compound	symmetry	system	theory	remark	result	expt.
Ga$_3$PSb$_2$	Imm2	-	PBE	-	formation energy per atom -0.21 eV/atom	-
CdZnS2	P-4m2	at 2 GPa	HSE06@PBE	-	computed E$_g$^dir 2.609 eV	-
Ti2Cd	I4/mmm	-	PBEsol	-	basal-plane resistivity due to electron-phonon scattering at 300 K 36.16 μΩ cm; phonon-limited resistivity along the c axis at 300 K 37.40 μΩ cm; electron-phonon coupling parameter 0.417; electron mean free path (EMFP) at 300 K 6.641 nm	-
SnSi3C4	P-43m	-	WC	doubtful: it includes the strain energy of another functional's geometry	alloy formation enthalpy from the F$\bar{4}$3m parent compounds SiC and SnC 90.06 meV/atom	-
CaF2	Fm-3m	at 20 GPa	PET-MAD-S 1.6 (machine-learned potential)	-	average lattice thermal conductivity at 300 K 29.54 W m-1 K-1; lattice thermal conductivity (κ$_{xx}$ + κ$_{yy}$ + κ$_{zz}$)/3 at 300 K with one isotope per element 29.94 W m-1 K-1	CaF2 (Fm-3m) at ambient pressure: thermal conductivity = 9.7 W/(m K) (295 K, two-strip method)
α-Ti	-	-	r2SCAN	-	cell volume per atom 17.4 Å3/atom	volume = 17.64 Å³/atom (diffraction)
Al$_2$NP	P3m1	-	PBEsol	-	computed band gap E$_g$ 0.00 eV	-
rock-salt HfC	Fm-3m	-	r2SCAN	-	DOS within ~0.2 eV of E$_F$ 0.120 states/eV per atom; polarization-averaged intraband plasma energy 3.672 eV; direction-averaged ρλ 27.96 10⁻¹⁶ Ω m²	-
rock-salt KBr	Fm-3m	-	GW (G₀W₀@PBE)	-	computed E$_g$^dir 7.111 eV	band gap = 7.4 eV (rock salt, mostly low-temperature values)
cubic Rb$_2$S	-	at 6 GPa	HSE03	-	computed band gap E$_g$ 3.31 eV	-
ordered W$_{0.5}$Mo$_{0.5}$C	P$\bar{6}$m2	-	r2SCAN	-	computed band gap E$_g$ 0.00 eV	band gap = 0 eV (hexagonal, a metal, no gap)
Zn2SSe	P3m1	-	revTPSS	doubtful: it includes the strain energy of another functional's geometry	formation energy per atom -0.67 eV/atom	-